ordered Ga<sub>0.2</sub>Al<sub>0.8</sub>As (I-4) by GFN1-xTB (tight binding) => volume 22.1 Å3/atom
Ga3AlB2P6 (Cm) by DFT-r2SCAN => volume 17.2 Å3/atom
ReMo<sub>3</sub>S<sub>8</sub> (Pm) by PBE+D3(BJ) => volume 17.0 Å3/atom
VN (P63mc) by DFT-PBEsol => volume 10.4 Å3/atom; vs experiment: VN (Fm-3m): volume 8.77 Å³/atom (diffraction)
In4Te2SeS (Pm) by MACE-MPA-0+D3(BJ) (machine-learned potential) => volume 32.3 Å3/atom
BiSbS3 (C2/m) by PBE+D3(BJ) => volume 24.4 Å3/atom
D03 Fe<sub>3</sub>Si by PET-OMat-S (machine-learned potential) => volume 10.9 Å3/atom; vs experiment: volume 11.34 Å³/atom (diffraction)
MgGeO3 (C2/m) by PET-OMAD-S (machine-learned potential) => volume 10.9 Å3/atom; vs experiment: MgGeO3 (C2/c): volume 10.88 Å³/atom (293 K, diffraction)
ordered BaHf<sub>0.5</sub>Zr<sub>0.5</sub>O<sub>3</sub> (P4/mmm) by PET-OMat-S (machine-learned potential) => volume 15.0 Å3/atom
Al<sub>2</sub>NiNb (I-4m2) by DFT-PBEsol => volume 14.4 Å3/atom
rhombohedral Ni<sub>3</sub>S<sub>2</sub> by PET-OMat-S (machine-learned potential) => volume 13.4 Å3/atom; vs experiment: volume 13.50 Å³/atom (diffraction)
AuAgAl<sub>6</sub> (P4/mmm) by EAM (force field) => volume 16.8 Å3/atom
B2 CoAl by PET-OMat-S (machine-learned potential) => volume 11.6 Å3/atom
α-Ti by DFT-PBE => volume 17.4 Å3/atom; vs experiment: volume 17.66 Å³/atom (diffraction)
Ti<sub>3</sub>CN<sub>2</sub> (P-3m1) by DFT-PBE => volume 9.8 Å3/atom
SnO2 (R32) by rigid-ion Morse (force field) => volume 29.0 Å3/atom; vs experiment: SnO2 (P42/mnm): volume 11.92 Å³/atom (diffraction)